Calculated properties

1. monoclinic ordered Ge0.7Si0.3 in Cm, As at the Si position (site 1 of 3), 1/9 substitution: optB88-vdW (remark: doubtful: it includes the strain energy of another functional's geometry) substitution energy E_sub 0.47 eV
2. monoclinic Na3BN2 in P21/c, Si at the B position, 1/4 substitution: PBE+D3(BJ) net magnetic moment of the simulation cell (spin only) 0.944 Bohr magnetons, maximum local spin moment 0.552 Bohr magnetons
3. monoclinic ordered In0.75Ga0.25Se0.75S0.25 in Pm: PBE+D3(BJ) a 6.806 angstrom, b-axis lattice constant 3.932 angstrom, length of lattice vector c 8.479 angstrom, theoretical density 5.189 g/cm³, avg. NN distance r_NN 2.540 angstrom, ∠(a, c) of the conventional cell 105.6 °
4. trigonal Zn6Te5Se in P31m, neutral Te vacancy (site 1 of 2), 36-atom simulation cell, with respect to the elemental phases: r2SCAN ΔE_f 3.57 eV
5. orthorhombic Au2In2SnSb in Amm2: MACE-MPA-0 (machine-learned potential) mean atomic volume 25.8 Å³/atom
6. orthorhombic Ag6ZnSn in Pmm2, neutral Ag-on-Sn antisite, 32-atom simulation cell, with respect to the elemental phases: PBEsol ΔE_f 0.11 eV
7. triclinic In4YGaAl6N12 in P1, neutral N vacancy (site 8 of 12), 24-atom simulation cell, with respect to the elemental phases: PBE (remark: doubtful: it includes the strain energy of another functional's geometry) ΔE_f 4.52 eV
8. triclinic In3Al3P5As in P1: WC theoretical band gap 1.11 eV
9. TaNbN2 in P-3m1, neutral N vacancy (next to 6 Nb), under +1.2% of biaxial strain in the (0001) plane, 32-atom cell: PBE electronic density of states near the Fermi level (within about 0.4 eV) 0.348 states/eV per atom
10. A15 Nb3Ga in Pm-3n: LDA electronic density of states near the Fermi level (within about 0.4 eV) 1.290 states/eV per atom
11. tetragonal BaTeS2 in P-421m: PBE (remark: doubtful: the cell and its end members may not have kept one structure) energy relative to the composition-weighted average of BaTe3 and BaS3 in their P-421m forms -58.75 meV/atom
12. alpha-cristobalite SiO2 in P41212: r2SCAN C44 75.33 GPa [measured: C44 = 67.2 GPa (single crystal, Brillouin scattering)]
13. rhombohedral InGaZnO4 in R3m, F at the O position (next to 1 Ga and 3 In), 1/16 substitution: PBEsol (remark: doubtful: it includes the strain energy of another functional's geometry) substitution energy E_sub -0.10 eV
14. trigonal ordered Zn0.5Hg0.5S0.5Se0.5 in P3m1: MACE-MPA-0+D3(BJ) (machine-learned potential) mean atomic volume 24.3 Å³/atom
15. cubic Li3Au in Fm-3m, Mg at the Li position (next to 8 Li), 1/24 substitution: PBE (remark: doubtful: it includes the strain energy of another functional's geometry) substitution energy E_sub 0.01 eV
16. hexagonal La2O3 in P-3m1, (0001)-oriented surface, 6.2 Å thick film: r²SCAN+rVV10 theoretical direct band gap 4.461 eV [measured: La2O3 (C-form, Ia-3): optical gap = 5.6 eV (film, onset of strong absorption, UV absorption edge)]
17. orthorhombic NiSi in Pmmn, (001)-oriented surface, 18.7 Å thick film: RPBE E_surf 1.80 J/m²
18. trigonal HfWC in P3m1: PBE theoretical band gap 0.00 eV
19. hexagonal TiNbN2 in P-6m2, (11-20)-oriented surface, 5.9 Å thick film: MACE-MPA-0 (machine-learned potential) E_surf 2.34 J/m²
20. tetragonal Mg2ZnO3 in I4/mmm, (001)-oriented surface, 12.7 Å thick film: PBE0@PBE electron affinity (EA) 1.63 eV
21. orthorhombic LiC in Immm, Al at the C position, -1.5% biaxial strain in the (100) plane, 1/16 doping: revTPSS net magnetic moment of the simulation cell (spin only) 0.926 Bohr magnetons, maximum local spin moment 0.085 Bohr magnetons
22. rhombohedral PdAu in R-3m: PBE (remark: doubtful) electronic density of states near the Fermi level (within about 0.2 eV) 0.631 states/eV per atom
23. trigonal CoNi2Si6 in P-3m1, (10-10)-oriented surface, 9.8 Å thick film: r2SCAN (remark: doubtful: it includes the strain energy of another functional's geometry) E_surf 1.78 J/m²
24. BaHfN2 in R3m: PET-OMat-S (machine-learned potential) mean atomic volume 20.2 Å³/atom
25. monoclinic ordered Ge1.5Si1.5N4 in C2, Al at the Si position (site 1 of 2), 1/6 substitution: PBE a 9.463 angstrom, b-axis lattice constant 6.751 angstrom, length of lattice vector c 6.632 angstrom, average bond length at the dopant site (4 nearest neighbors) 1.889 angstrom, atomic volume change ΔΩ/Ω_0 1.559 %
26. Ga6AlAs6Sb in P1, neutral Ga vacancy (site 2 of 6), 28-atom cell, from the pure elements: SevenNet-l3i5 (machine-learned potential) ΔE_f 2.07 eV
27. monoclinic BiSbSe2Te in C2/m, 2D slab, number of layers: 1: PBE+D3(BJ) hole conductivity effective mass (directional harmonic mean) 0.455 mₑ
28. monoclinic Ru2Pt in C2/m, (110)-oriented surface, 5.2 Å thick film: r2SCAN electronic density of states near the Fermi level (within about 0.2 eV) 1.277 states/eV per atom
29. hexagonal Y4AsPS3 in P-6m2: LDA G_H 33.79 GPa, Young's modulus E in the Hill approximation 88.17 GPa, C11 126.5 GPa, C12 69.23 GPa, C13 36.28 GPa, C33 141.4 GPa
30. NbPt2Al3 in Pmc21, (110) surface, 3.7 Å film: MACE-MPA-0 (machine-learned potential) E_surf 1.76 J/m²
31. zinc-blende SiC, (110)-oriented surface, H-capped slab of thickness 6.2 Å: PBE electron affinity (EA) 2.73 eV
32. monoclinic Ti4AlSi4Ge3 in C2: r2SCAN avg. distance from Ge to its 10 NNs 2.732 angstrom, avg. distance from Al to its 10 NNs 2.728 angstrom